{"compound": "Sc2CoGa", "space_group": "P4/mmm", "system": "Rh_Co, 1 in 8", "method": "r2SCAN+rVV10", "DOS near EF (about ±0.4 eV) [states/eV per atom]": 0.434, "DOS spin polarization near EF [%]": 22.72, "net spin magnetic moment per cell [μB]": 6.197, "maximum site-projected spin moment [μB]": 1.503}
{"compound": "HgSbTeI", "space_group": "Cm", "method": "GGA-PBEsol", "lowest q = 0 optical phonon frequency ν_opt (minus sign if imaginary) [cm-1]": 37.24}
{"compound": "Au2Cu3", "system": "(001) film, about 15 Å thick, with Pd for the outermost Au", "method": "GGA-PBEsol", "DOS near EF (about ±0.2 eV) [states/eV per atom]": 0.378}
{"compound": "SiP", "space_group": "R-3m", "method": "PET-MAD-S 1.6+D3(BJ) (machine-learned potential)", "atomic volume [A^3/atom]": 20.2, "experiment": "SiP (Cmc21): volume 20.64 Å³/atom (293 K, diffraction)"}
{"compound": "AuBi2Sb", "space_group": "R-3m", "system": "(10-10) face, 6.2 Å film", "method": "DFT-LDA", "DOS near EF (about ±0.2 eV) [states/eV per atom]": 0.368}
{"compound": "Sr2PdAg", "space_group": "Fm-3m", "system": "(110) face, 5.3 Å film", "method": "r2SCAN meta-GGA", "average nearest-neighbour interatomic distance [Å]": 2.991, "height difference between the highest and lowest nuclei in the film [Å]": 3.047, "smallest interatomic separation [Å]": 2.944}
{"compound": "Ba6NiCu", "space_group": "P-31c", "system": "Co substituting for Ni, 1 in 4", "method": "GGA-PBEsol", "DOS near EF (about ±0.4 eV) [states/eV per atom]": 0.957}
{"compound": "AuInTe2", "space_group": "P2_1", "method": "GGA-PBEsol", "lowest q = 0 optical phonon frequency ν_opt (minus sign if imaginary) [cm-1]": 30.31}
{"compound": "Mg4YPt2", "space_group": "P4_2/mnm", "system": "(001) face, 8.9 Å film", "method": "GGA-PBEsol", "remark": "doubtful", "DOS near EF (about ±0.2 eV) [states/eV per atom]": 0.541}
{"compound": "Cu2GeSeTe2", "space_group": "Cmc21", "system": "neutral Ge-on-Se antisite, 36-atom cell, from the pure elements", "method": "HSE06 hybrid DFT", "remark": "doubtful: it includes the strain energy of another functional's geometry", "E_f [eV]": 1.39}
{"compound": "CsO3Cl", "space_group": "R3m", "system": "(11-20) surface, 6.3 Å film", "method": "r2SCAN meta-GGA", "VBM depth below vacuum [eV]": 6.61}
{"compound": "Ta3O7F", "space_group": "Cmmm", "method": "r2SCAN meta-GGA", "calculated largest eigenvalue gap in the neighborhood of the Fermi level [eV]": 2.790, "calculated energy of the lowest unoccupied state relative to the highest occupied state [eV]": 2.790}